- O2 Sr1 [I4/mmm], +1% uniaxial strain along [100]: LDA volume 13.3 Å³ per atom [observed: unstrained O2 Sr1 (I4/mmm): volume 13.76 Å³/atom (diffraction)]
- Co1 Hf3 Ni2 Si3 [P3m1]: PBEsol volume 15.9 Å³ per atom
- O1 Pb1 [Fm-3m]: revTPSS volume 17.2 Å³ per atom [observed: O1 Pb1 (P4/nmm): volume 19.83 Å³/atom (295 K, diffraction)]
- Pd3 V1 [Pm-3m]: MACE-MPA-0 (machine-learned potential) volume 15.0 Å³ per atom [observed: Pd3 V1 (I4/mmm): volume 14.34 Å³/atom (diffraction)]
- Co1 Ge2 Ni3 [P4mm]: r2SCAN-L volume 12.2 Å³ per atom
- ordered Hf0.75Zr0.25O2 [R-3m], at 15 GPa: PBEsol volume 10.1 Å³ per atom
- Cd1 Pd5 [C2/m]: PBEsol volume 15.1 Å³ per atom
- Cs1 Fe1 Li1 S2 [Cmme], spins parallel: PBEsol volume 22.2 Å³ per atom
- Ta3 W13 [Amm2], at 5 GPa: PET-OMAD-S (machine-learned potential) volume 15.7 Å³ per atom
- Hf1 Ta1 W2 [Fm-3m]: WC volume 17.3 Å³ per atom
- C1 Nb1 Si1 Ti1 [R3m]: PET-MAD-S 1.6 (machine-learned potential) volume 13.5 Å³ per atom
- GeSc2S2Te2 [Imm2], -0.75% uniaxial strain along [010]: r²SCAN volume 25.0 Å³ per atom
- Ga2 In2 Sb5 Y1 [Immm]: MACE-MPA-0 (machine-learned potential) volume 27.4 Å³ per atom
- Cs3TaO4 [Imm2]: HSE06 volume 27.1 Å³ per atom
- ordered SrZn2Ge0.5Si1.5 [P-4m2]: PET-MAD-S 1.6 (machine-learned potential) volume 19.3 Å³ per atom
- C4 Hf3 Mo1 [I4/mmm]: HSE06 volume 11.8 Å³ per atom